Calculated properties

ottemannite (tin sesquisulfide), [010] axis strained by +1.5%, remaining dimensions unchanged by TASK => computed band gap 1.52 eV [observed: unstrained Sn2S3 (Pnma): band gap = 1.1 eV (single crystal, XPS and inverse photoemission)]
Ca8Pd3Au (space group P422, #89) by r2SCAN+D3(BJ)-ATM => computed band gap 0.00 eV